DFT results

Measurements on GaSb (F-43m) find a bulk modulus of 56.4 GPa (single crystal, 298 K, from single-crystal elastic constants). With PET-MAD, Reuss's bound at 300 K, on a structure that the potential relaxed and DFT didn't, we obtain for GaSb a bulk modulus of 47 GPa. In the lab, TaB2 (P6/mmm) shows a bulk modulus of 336.3 GPa (AlB2-type hexagonal, powder, equation of state from high-pressure X-ray diffraction). Calculations on AlB2-type TaB₂ with AM05 yield a bulk modulus of 324 GPa.